First-principles data

Calculations on Rb3TeF (space group Pm-3m, cubic) (ε_biax = +1% in the (001) plane) with HSE yield a density of 3.849 g/cm³, a mean distance to the nearest neighbour of 3.014 Å, a shortest distance from Te to its first shell of neighbours of 3.937 Å, a longest distance from Te to its first shell of neighbours of 3.966 Å and a strain normal to the (001) plane of -0.483 %. Calculations on BaLa2Zn3 (space group P4/mmm, tetragonal) with r²SCAN yield a volume of 28.6 Å³ per atom. Calculations on TaPd6In (space group P4/mmm, tetragonal) with optB88-vdW (remark: doubtful: it includes the strain energy of another functional's geometry) yield a formation energy of -0.49 eV per atom. Calculations on LaCo2As2 (space group Fmmm, orthorhombic) with r²SCAN yield a density of states within about 0.4 eV of the Fermi level of 0.529 states/eV per atom, a spin polarisation near the Fermi level of -3.52 % and a largest spin moment on one atom of 1.035 μB. With r²SCAN, we obtain for Zn2Hg4Se5Te (space group P3m1, trigonal) (ε_biax = +1% in the (10-10) plane) a lattice constant c of 21.57 Å, a density of 7.092 g/cm³, a mean distance to the nearest neighbour of 2.597 Å, a shortest distance from Te to its first shell of neighbours of 2.670 Å, a longest distance from Te to its first shell of neighbours of 2.794 Å and a strain normal to the (10-10) plane of -1.146 %. With MACE-MPA-0 (machine-learned potential), we obtain for ScTiFe4 (space group F-43m) a formation energy of -0.29 eV per atom. Calculations on GaAl3P3Sb (space group Amm2, orthorhombic) with LAK yield a volume of 23.1 Å³ per atom. With HSE, we obtain for ordered K0.4Na0.6H (space group C2/m, monoclinic) a calculated band gap of 4.26 eV. Calculations on zinc-blende Si0.5Ge0.5 (ε_biax = +1.2% in the (111) plane) with r²SCAN (remark: without LO-TO splitting) yield a highest zone-center phonon frequency of 412 cm⁻¹. As measured, Si0.5Ge0.5 (diamond-type random alloy, Fd-3m) has a highest zone-centre phonon of 490 cm⁻¹ (film, 300 K, Raman scattering). Calculations on MgZrCuZn (space group F-43m) with DFT-LDA yield a volume of 15.8 Å³ per atom. Calculations on PtPdSe4 (space group P21/c, monoclinic) with r²SCAN+rVV10 yield a lowest optical phonon at the zone centre (negative if imaginary) of 12.06 cm⁻¹. Calculations on Ge2SiC (space group P3m1, trigonal) with GGA-PBEsol yield a formation energy of 0.44 eV per atom.